Calculated properties

crystal, space group, case, functional, result, experiment
scheelite yttrium lithium fluoride, -, -, DFT-PBEsol, isotropic shear modulus 32.6 GPa; isotropic Young's modulus 86.5 GPa; isotropic Poisson's ratio 0.329; elastic constant C11 122 GPa; elastic constant C12 54.5 GPa; elastic constant C13 62.7 GPa, "shear modulus = 32 GPa, Young's modulus = 75 GPa (tetragonal, single crystal, 300 K), Poisson's ratio = 0.32, C11 = 121 GPa (single crystal), C12 = 60.9 GPa (single crystal), C13 = 52.6 GPa (tetragonal, single crystal, 298 K)"
Pb4V2O4(Se2O5)(SeO3)4, Fdd2, -, DFT-PBEsol, formation energy -1.30 eV/atom, -
orthorhombic bixbyite manganese sesquioxide, -, -, r2SCAN0, lattice constant a 9.366 Å; lattice constant b 9.422 Å; lattice constant c 9.328 Å, "a = 9.408, b = 9.449, c = 9.374 Å (2 K, neutron powder diffraction, on the paper's own axes)"
AgBiP₂Se₆, R-3, on the r2SCAN+rVV10 structure, DD-r2SCANH with spin-orbit coupling, calculated band gap 1.75 eV, "band gap = 1.44 eV (single crystal, optical transmission)"